{"compound": "4H-SrMnO3", "space_group": "P63/mmc", "method": "a Pourbaix diagram (r²SCAN+rVV10, with tabulated energies of ions and oxides)", "max. dissolved or volatilized atom fraction (O and H not counted, pH 14, E = 0.6 to 1.5 V) [%]": 100, "volume of O-bearing solid corrosion products normalised to the parent volume where the parent is least stable in the 0.6 to 1.5 V window at pH 14": 0.0, "highest energy above the Pourbaix hull at pH 14 for potentials from 0.6 to 1.5 V [eV atom⁻¹]": 0.12}
{"compound": "Fe7Ni12O24", "space_group": "#12", "method": "a Pourbaix diagram (r²SCAN+U, with tabulated energies of ions and oxides)", "max. dissolved or volatilized atom fraction (O and H not counted, pH 14, E = 0.6 to 1.5 V) [%]": 45, "volume of O-bearing solid corrosion products normalised to the parent volume where the parent is least stable in the 0.6 to 1.5 V window at pH 14": 0.6, "highest energy above the Pourbaix hull at pH 14 for potentials from 0.6 to 1.5 V [eV atom⁻¹]": 0.08}